First-principles data

Task: estimate the r²SCAN result for AlZnNa (space group Imma).
Answer: bulk elastic modulus 46 GPa

Experiment gives SbSiTe3 (R-3) a band gap of 0.6 eV (powder, optical absorption edge).
Task: estimate the HSE06+D3 result for SbSiTe₃ (space group R-3).
Answer: theoretical smallest valence-to-conduction band separation at the same k-point 0.71 eV, density 5.94 g/cm3 and formation energy with respect to competing phases -22 meV per atom

Task: estimate the r²SCAN, harmonic result for TiVB4 (space group P6/mmm).
Answer: r2SCAN frequency of the lowest optical mode at Γ (negative values denote imaginary frequencies) 280 1/cm, highest zone-centre mode frequency from r²SCAN, neglecting LO–TO splitting 918 1/cm, ω_min at cell-doubling q-points (r2SCAN, negative if imaginary) 179 1/cm, r²SCAN minimum phonon frequency (negative if imaginary, otherwise set to 0) 0 1/cm, maximum phonon wavenumber at the r2SCAN level 938 1/cm and ⟨ω_ph⟩ (r2SCAN) 548 1/cm

Task: estimate the r²SCAN+rVV10 result for InSc₂S (space group R-3m).
Answer: formation energy -1.34 eV per atom